Computed values

Crystal & Space group & Case & Theory & Result & observed \\
\hline
trigonal BaSi2 & P-3m1 & - & r2SCAN & formation energy per atom -0.42 eV atom⁻¹ & BaSi2 (Pnma): formation enthalpy -140 kJ/mol (powder, Knudsen effusion vapour pressures) \\
Ga4Mg3Pt17 & No. 89 & (103) face & r2SCAN & ΔE_CO* (r2SCAN) -2.12 eV & - \\
AsLiS4Zn & No. 82 & As-site Ge & r2SCAN+rVV10, against HSE06's band edges & acceptor level position above Ev 1.03 eV; depth ΔE of the deepest defect level from the closer of Ec and Ev 1.03 eV; acceptor-related emission peak energy 1.39 eV; classical carrier capture barrier ΔEb 0.75 eV & - \\
Ge10Hg & No. 191 & - & r2SCAN+rVV10 & mass density 5.96 g/cm3; signed distance to the hull of all other phases (positive above) 55 meV per atom; cohesion energy 3.70 eV atom⁻¹ & - \\
ordered MnTe0.0625S0.9375 & No. 217 & - & HSE06 & maximum on-site magnetic moment 4.30 μB; volume magnetization μ0M 0.00 T; FM stabilisation energy against the most favourable competing order -125 meV per magnetic atom & - \\
Cs7Ca2H11 & I4/mmm & (001) surface & r2SCAN+rVV10 & surface energy 0.17 J m⁻² & - \\
α-molybdenum disilicide & - & - & r2SCAN, from the Fermi surface & ⟨ωp⟩ 2.32 eV & - \\
CaHf2S6Sn & No. 11 & - & r2SCAN+rVV10 & average volume per atom 22.4 Å³ per atom & - \\